Simulation summary

compound & symmetry & system & theory & remark & result & lab value \\
\hline
V$_2$CaO$_6$ & C2/m, no. 12 & Cr substituting for vanadium (Cr$_{V}$), 1 in 6 & PBEsol+U & doubtful & calculated maximum bandgap in the neighbourhood of the Fermi energy 1.648 eV & - \\
TiS3 & P21/m & Hf substituting for Ti, 1 in 8 & LC-ωPBE & - & calculated maximum bandgap in the neighbourhood of the Fermi energy 5.914 eV; calculated highest occupied to lowest unoccupied eigenvalue gap 5.914 eV & undoped TiS3 (P21/m): optical gap 1.0 eV (rounded literature value) \\
CoLi$_6$O$_4$ & P4$_2$/nmc, no. 137 & Mn substituting for Li (Mn$_{Li}$) (site 2 of 2), 4.17% Mn & HSE06 & - & calculated maximum bandgap in the neighbourhood of the Fermi energy 1.625 eV; calculated highest occupied to lowest unoccupied eigenvalue gap 1.376 eV; net magnetic moment of the simulation cell (spin only) 16 μ_B & - \\
Sr2PbO4-type SnCd$_2$O$_4$ & - & Sc substituting for Sn (Sc$_{Sn}$), 1 in 4 & HSE06 & - & calculated maximum bandgap in the neighbourhood of the Fermi energy 1.800 eV; calculated highest occupied to lowest unoccupied eigenvalue gap 0.000 eV; net magnetic moment of the simulation cell (spin only) 1 μ_B; largest atomic spin magnetic moment 0.205 μ_B & - \\